Simulation summary

With GGA-PBE, we obtain for monoclinic NiPt5Sn5 (#11) a net magnetization of 0.00 μB per atom.

Calculations on a sheet of NbS2TaTe2 with PW91 yield an electronic DOS in a window of about ±0.2 eV centered on the Fermi energy of 0.835 states/eV per atom.

In the lab, unstrained CoZrF6 (Fm-3m) shows a volume of 15.93 Å³/atom (diffraction). With PET-OMat-S (machine-learned potential), we obtain for cubic CoZrF6 (Fm-3m) (+2% biaxial strain in the (110) plane) a volume of 17.2 Å³ per atom.

With GGA-PBEsol, we obtain for rhombohedral Sb2Se2SnTe2 (#166) (+1.6% isotropic strain within the (0001) plane) (remark: doubtful) a strain energy Es of 2.638 meV/atom.